{"compound": "MnFe₂Pd₄Co₅", "space_group": "Pmm2, #25", "method": "TPSS", "net magnetic moment μ [μ_B/atom]": 1.59}
{"compound": "WVS4", "space_group": "P-3m1", "system": "+2% biaxial strain in the (0001) plane, other dimensions held", "method": "PBE+D3(BJ)", "net magnetic moment μ [μ_B/atom]": 0.13}
{"compound": "KLaCr₂O₆", "space_group": "P4/mmm, #123", "system": "pressure: 4 GPa", "method": "DFT (r2SCAN)", "net magnetic moment μ [μ_B/atom]": 0.40}
{"compound": "ZnNi₂O₄", "space_group": "Imma, #74", "method": "DFT (PBEsol)", "net magnetic moment μ [μ_B/atom]": 0.12}
{"compound": "Co₂SiO₄", "space_group": "Fd3̄m, #227", "system": "under biaxial strain of +1.5% in the (001) plane", "method": "DFT-LDA", "net magnetic moment μ [μ_B/atom]": 0.86}
{"compound": "Fe3Ni3Se4", "space_group": "Cm", "method": "DFT (PBE)", "net magnetic moment μ [μ_B/atom]": 0.90}
{"compound": "Tl₅VF₉", "space_group": "Pmc2₁, #26", "method": "DFT (r2SCAN)", "net magnetic moment μ [μ_B/atom]": 0.07}
{"compound": "NiAs-type CrTe", "space_group": "P63/mmc", "system": "-1.2% biaxial strain in the (11-20) plane", "method": "DFT (PBEsol)", "net magnetic moment μ [μ_B/atom]": 1.65, "measured": "unstrained CrTe (NiAs-type hexagonal, P63/mmc): saturation moment per atom 1.15 μB (2 K, vibrating sample magnetometry)"}